{"compound": "Sc3AlO6", "space_group": "R3, #146", "method": "DFT (PBEsol)", "formation energy [eV/atom]": -3.5}
{"compound": "trigonal tellurium", "space_group": "P3121, #152", "system": "-0.5% biaxial strain parallel to (10-10)", "method": "PBE+D3(BJ)", "lowest optical phonon at the zone centre (negative if imaginary) [cm⁻¹]": 81.39}
{"compound": "C40 molybdenum disilicide", "system": "+2.4% biaxial strain parallel to (0001)", "method": "PET-OMAD-S (machine-learned potential)", "volume [Å³/atom]": 14, "measured": "unstrained MoSi2 (I4/mmm): volume = 13.42 Å³/atom (diffraction)"}
{"compound": "Ir2PtNiGe4", "space_group": "Pm, #6", "method": "WC", "remark": "doubtful: it includes the strain energy of another functional's geometry", "formation energy [eV/atom]": -0.4}
{"compound": "ordered Mg0.25Zn0.75S", "space_group": "P3m1, #156", "system": "+3% biaxial strain parallel to (0001)", "method": "DFT (PBE)", "energy relative to the unstrained cell [meV/atom]": 13.85, "mean in-plane stress, positive in tension [GPa]": 3.459}
{"compound": "gamma-cuprous iodide", "space_group": "F-43m, #216", "system": "+2% biaxial strain parallel to (111)", "method": "RPBE+U", "volume [Å³/atom]": 31, "measured": "unstrained CuI (F-43m): volume = 29.08 Å³/atom (diffraction)"}
{"compound": "germanium diselenide (GeSe2)", "system": "nanosheet, strained +1.6% along both in-plane axes", "method": "PET-MAD-S 1.6 (machine-learned potential)", "remark": "without LO-TO splitting", "highest zone-center phonon [cm-1]": 296}
{"compound": "Co2NF", "space_group": "R3m, #160", "method": "r2SCAN+rVV10", "density of states within about 0.2 eV of the Fermi level [states/eV per atom]": 0.288, "mean Fermi velocity [10⁵ m/s]": 3.128, "spin polarisation near the Fermi level [%]": 13.33, "largest spin moment on one atom [μB]": 2.043}
{"compound": "orthorhombic nickel germanide", "method": "DFT (PBEsol)", "density of states within about 0.2 eV of the Fermi level [states/eV per atom]": 0.274}
{"compound": "Hf2Ta3C5", "space_group": "R-3m, #166", "method": "DFT (PBE)", "density of states within about 0.2 eV of the Fermi level [states/eV per atom]": 0.261}
{"compound": "Ba2ZrSnO6", "space_group": "P4/mmm", "method": "rigid-ion Morse (force field)", "remark": "without LO-TO splitting", "highest zone-center phonon [cm-1]": 846}
{"compound": "ScGeSe2I", "space_group": "I-4m2", "system": "-0.8% biaxial strain in the (001) plane", "method": "SevenNet-l3i5 (machine-learned potential)", "volume [Å³/atom]": 31}
{"compound": "CuGeO2", "space_group": "P4/nmm, #129", "system": "lattice fixed to that of SnGeO2", "method": "vdW-DF-cx", "density of states within about 0.2 eV of the Fermi level [states/eV per atom]": 0.249}
{"compound": "Mg2ZnO3", "space_group": "Pmmm", "method": "MACE-MPA-0 (machine-learned potential)", "volume [Å³/atom]": 10}
{"compound": "PbO", "system": "sheet, +2% uniaxial strain along a shortest lattice vector, other dimensions held", "method": "PBE0@PBE", "calculated band gap [eV]": 4.5}
{"compound": "MgSi2", "space_group": "R-3m, #166", "system": "+0.8% axial strain in the [0001] direction", "method": "DFT (PBEsol)", "density of states within about 0.2 eV of the Fermi level [states/eV per atom]": 0.273, "mean Fermi velocity [10⁵ m/s]": 7.903, "energy relative to the unstrained cell [meV/atom]": 0.388, "uniaxial stress, positive in tension [GPa]": 0.784}